First-principles data

compound; space group; case; method; remark; result; observed
Ba₂La₄SO₇; R3m; -; HSE; without LO-TO splitting; ω_max(Γ) 469 1/cm; -
2H-WSe₂; -; +4.5% biaxial strain in the (0001) plane, other dimensions held; GFN1-xTB (tight binding); -; "ΔE vs. the undeformed cell 45.15 meV atom⁻¹; ⟨σ_∥⟩ (tension positive) 7.838 GPa"; -
NiCuAl₂; R3m; -; r²SCAN; -; "phonon-limited in-plane resistivity ρ_ab at 300 K 11.21 μΩ·cm; phonon-limited electrical resistivity ρ_c at 300 K 5.722 μΩ·cm; λ_ep 0.256; conduction-electron mean free path at 300 K 15.53 nm"; -
Pb2SSe; I41/amd; at 2 GPa; DSH; -; calculated energy band gap 0.4 eV; PbS0.5Se0.5 (alloy, Fm-3m) at ambient pressure: band gap 0.33 eV (300 K)